DFT results

In experiments on H2 Mg1 O2 (P-3m1), the volume is 8.20 Å³/atom (diffraction). When H2 Mg1 O2 (Fdd2) is calculated with r²SCAN+rVV10, the volume per atom is 7.3 A^3/atom.
We ran r2SCAN meta-GGA on cubic SrCuO₃ and found that its volume per atom is 11.2 A^3/atom.